DFT results

Task: estimate the DFT-r2SCAN result for Ti$_4$ON [I4$_1$md, no. 109].
Answer: volume 12.2 Å³ per atom

Task: estimate the r²SCAN+rVV10 result for Cs$_2$BaP$_2$O$_6$ [R$\bar{3}$m, no. 166].
Answer: shear modulus 20 GPa and Young's modulus 54 GPa

Task: estimate the DFT-r2SCAN result for LaOsGe$_3$ [I4mm, no. 107].
Answer: calculated band gap 0.00 eV

Task: estimate the DFT-r2SCAN result for the (11$\bar{2}$1) Zr$_9$O$_2$N$_4$ surface [P$\bar{3}$c1, no. 165].
Answer: surface energy 2.26 J/m²

Q: What does G0W0 from r²SCAN give for Sr$_6$ScGa(BO$_3$)$_6$ [R$\bar{3}$, no. 148]?
A: The calculated band gap by G0W0 is 7.86 eV.

Task: estimate the DFT-HSE06 result for BaW$_2$O$_6$ [C2/m, no. 12].
Answer: calculated band gap 2.50 eV

Task: estimate the DFT-r2SCAN result for stannite copper zinc silicon sulfide.
Answer: volume 17.9 Å³ per atom
Experimentally, Cu2ZnSiS4 (Pmn21) has a volume of 18.26 Å³/atom (296 K, diffraction).

Task: estimate the GIPAW in r²SCAN-L, on the structure from r²SCAN result for pyrochlore lutetium stannate (element: O).
Answer: mean shift of ¹⁷O 190 ppm and largest span of ¹⁷O's shielding 25 ppm

Q: What does a hydrogen-like model (on r²SCAN's band mass) give for substitutional Mg on the In site in ZnIn$_2$SnP$_4$ [I$\bar{4}$2m, no. 121] (remark: a hydrogen-like estimate)?
A: The defect's acceptor level, above the valence-band top is 0.03 eV and the defect's deepest level, from the nearer band edge is 0.03 eV.

Q: What does DFT-r2SCAN give for Ca2Rh2Sb [C2/c]?
A: The formation energy is -0.77 eV per atom.

Q: What does DFT-r2SCAN give for PrBi7Sn6O24 [P1]?
A: The bulk modulus is 83 GPa.

Task: estimate the r²SCAN+U result for Ni16Sn15PO48 [R3] (remark: the magnetic order is undecided).
Answer: largest atomic moment 1.72 μB, magnetisation 0.00 T, size of the spin polarisation at Fermi level 12 % and lead of parallel spins over the best other order -2 meV per magnetic atom

Q: What does DFT-PBEsol give for dinickel boride [I4/mcm, no. 140]?
A: The formation energy is -0.35 eV per atom.
In experiments on it, the formation enthalpy is -0.22 eV/atom (tetragonal, 298 K).

Task: estimate the DFT-r2SCAN result for a Cl interstitial defect in Sc$_2$ZrN$_3$ [Immm, no. 71] (remark: with one N atom pushed out of its site, with the framework broken).
Answer: binding energy of one added Cl atom -6.11 eV

Q: What does DFT-r2SCAN give for the (061) Hf$_2$Ni$_3$Al$_5$ surface [Cmc2$_1$, no. 36] (non-spin-polarized)?
A: The surface energy is 2.09 J/m².

Q: What does HSE06 with spin-orbit coupling where it matters, over all directions give for Cd$_2$Al$_2$O$_5$ [R3m, no. 160]?
A: The electron effective mass is 0.33 electron masses.